DFT results

Calculations on rutile TiO$_{2}$ (P4$_{2}$/mnm, No. 136) (+5.4% shear strain between [110] and [001]) with r2SCAN+D3(BJ)-ATM (remark: without LO-TO splitting) yield an ω$_{max}$(Γ) of 819 cm^-1. Experiment gives unstrained TiO2 (rutile, P42/mnm) a highest zone-centre phonon of 826 cm⁻¹ (Raman).
With CHGNet 0.3.0 (machine-learned potential), we obtain for NiSrSi (P4/nmm, No. 129) (+1% biaxial strain in the (001) plane, other dimensions held) (remark: doubtful: it relaxed to a cell whose proportions differ from the given one's by over 8%; without LO-TO splitting) an ω$_{max}$(Γ) of 259 cm^-1.
With GGA-PBEsol, we obtain for OsCs$_{2}$O$_{2}$F$_{4}$ (C2/m, No. 12) (-1.2% uniaxial strain along [001]) (remark: without LO-TO splitting) an ω$_{max}$(Γ) of 928 cm^-1.
Calculations on ScZr2ZnCu2Al3 (Amm2) with PET-OMAD-S (machine-learned potential) (remark: without LO-TO splitting) yield an ω$_{max}$(Γ) of 310 cm^-1.
Calculations on InAlLa$_{2}$Sr$_{4}$O$_{2}$ (I4/mmm, No. 139) (on the lattice of Ca4La2AlInO2) with r2SCAN meta-GGA (remark: without LO-TO splitting) yield an ω$_{max}$(Γ) of 431 cm^-1.
With GGA-PBEsol, we obtain for rocksalt BaTe (Fm-3m, No. 225) (+1.5% biaxial strain in the (110) plane) (remark: without LO-TO splitting) an ω$_{max}$(Γ) of 96 cm^-1.
With GGA-PBEsol, we obtain for Y$_{2}$MgB$_{6}$ (P6/mmm, No. 191) (remark: without LO-TO splitting) an ω$_{max}$(Γ) of 661 cm^-1.
Calculations on Fe$_{2}$MnSi (Fm-3m, No. 225) with r2SCAN meta-GGA (remark: without LO-TO splitting) yield an ω$_{max}$(Γ) of 355 cm^-1.
Calculations on WO$_{3}$ (P-42$_{1}$m, No. 113) (-2.25% biaxial strain in the (100) plane, other dimensions held) with r2SCAN meta-GGA (remark: without LO-TO splitting) yield an ω$_{max}$(Γ) of 1058 cm^-1.
Calculations on TeSe$_{3}$O$_{8}$ (Ama2, No. 40) (-3% uniaxial strain along [010]) with HSE06+D3(BJ) (remark: without LO-TO splitting) yield an ω$_{max}$(Γ) of 940 cm^-1.
With GGA-PBEsol, we obtain for Cd$_{2}$Sn$_{2}$Se$_{3}$Te (Pm, No. 6) (remark: without LO-TO splitting) an ω$_{max}$(Γ) of 161 cm^-1.
With rVV10, we obtain for InSbSSe$_{2}$ (P3m1, No. 156) (remark: without LO-TO splitting) an ω$_{max}$(Γ) of 207 cm^-1.
With HSE06 hybrid DFT, we obtain for PbAu$_{3}$Sr$_{2}$ (R-3m, No. 166) (remark: without LO-TO splitting) an ω$_{max}$(Γ) of 132 cm^-1.
With HISS, we obtain for TcRb$_{2}$CsO$_{4}$ (I-4, No. 82) (remark: without LO-TO splitting) an ω$_{max}$(Γ) of 849 cm^-1.
With PET-MAD-S 1.6 (machine-learned potential), we obtain for AgPdRhZr (Pmmm, No. 47) (remark: without LO-TO splitting) an ω$_{max}$(Γ) of 205 cm^-1.
Calculations on PdKRbBr$_{4}$ (Pmmm, No. 47) (at 6 GPa) with PET-MAD-S 1.6 (machine-learned potential) (remark: without LO-TO splitting) yield an ω$_{max}$(Γ) of 266 cm^-1.
Calculations on SnAuIrHf (I-4m2, No. 119) with PET-OMAD-S (machine-learned potential) (remark: without LO-TO splitting) yield an ω$_{max}$(Γ) of 153 cm^-1.
With r2SCAN meta-GGA, we obtain for AsBr2CaClPb2 (P4/mmm) (on the lattice of Pb2CaSbBr2Cl) (remark: without LO-TO splitting) an ω$_{max}$(Γ) of 126 cm^-1.
Calculations on geikielite (MgTiO3) (R-3) (+3% biaxial strain in the (11-20) plane, other dimensions held) with r2SCAN meta-GGA (remark: without LO-TO splitting) yield an ω$_{max}$(Γ) of 686 cm^-1. As measured, unstrained MgTiO3 (R-3) has a highest zone-centre phonon of 714 cm⁻¹ (powder, 293 K, Raman spectroscopy).
With SevenNet-0 (machine-learned potential), we obtain for Ta$_{3}$W$_{2}$ (C2/m, No. 12) (on the lattice of Nb2Ta3) (remark: without LO-TO splitting) an ω$_{max}$(Γ) of 133 cm^-1.
With r2SCAN meta-GGA, we obtain for In$_{3}$AsS$_{3}$ (Cm, No. 8) (+4.5% uniaxial strain along [001], other dimensions held) (remark: without LO-TO splitting) an ω$_{max}$(Γ) of 340 cm^-1.
With PET-MAD-S 1.6 (machine-learned potential), we obtain for MgCdZn3Se5 (R3m) (remark: without LO-TO splitting) an ω$_{max}$(Γ) of 326 cm^-1.
Calculations on Hf$_{2}$VS$_{3}$Se$_{3}$ (P3m1, No. 156) (on the lattice of VPt2S3Se3) with rVV10 (remark: without LO-TO splitting) yield an ω$_{max}$(Γ) of 349 cm^-1.
Calculations on Co$_{4}$Eu$_{2}$AsP$_{3}$ (Amm2, No. 38) with PET-OMat-S (machine-learned potential) (remark: doubtful: it relaxed to a cell whose proportions differ from the given one's by over 8%; without LO-TO splitting) yield an ω$_{max}$(Γ) of 363 cm^-1.
With GGA-PBEsol, we obtain for Ag$_{2}$LiSi (Fm-3m, No. 225) (remark: without LO-TO splitting) an ω$_{max}$(Γ) of 356 cm^-1.
With r2SCAN meta-GGA, we obtain for Rb$_{2}$I$_{2}$BrCl (Cm, No. 8) (+3.38% shear strain between [001] and [010]) (remark: without LO-TO splitting) an ω$_{max}$(Γ) of 183 cm^-1.
Calculations on Al$_{3}$Ru$_{2}$ (I4/mmm, No. 139) with r2SCAN meta-GGA (remark: without LO-TO splitting) yield an ω$_{max}$(Γ) of 415 cm^-1.
With SG4, we obtain for CdZn$_{2}$MgCa (I-4m2, No. 119) (remark: without LO-TO splitting) an ω$_{max}$(Γ) of 233 cm^-1.
With r2SCAN meta-GGA, we obtain for Pb$_{2}$SeTe (P4/nmm, No. 129) (+2.4% biaxial strain in the (001) plane) (remark: without LO-TO splitting) an ω$_{max}$(Γ) of 126 cm^-1.
Calculations on orthorhombic MgSiN$_{2}$ (+2.4% uniaxial strain along [100]) with GGA-PBEsol (remark: without LO-TO splitting) yield an ω$_{max}$(Γ) of 942 cm^-1. In the lab, unstrained MgSiN2 (wurtzite-derived orthorhombic, Pna21) shows a highest zone-centre phonon of 1026 cm⁻¹ (powder, Raman).
With PET-MAD-S 1.6 (machine-learned potential), we obtain for Hf$_{3}$Sb (Pm-3n, No. 223) (remark: without LO-TO splitting) an ω$_{max}$(Γ) of 202 cm^-1.
Calculations on AlIn$_{3}$As$_{2}$Sb$_{2}$ (Cmm2, No. 35) (+1% uniaxial strain along [010], other dimensions held) with GGA-PBEsol (remark: without LO-TO splitting) yield an ω$_{max}$(Γ) of 304 cm^-1.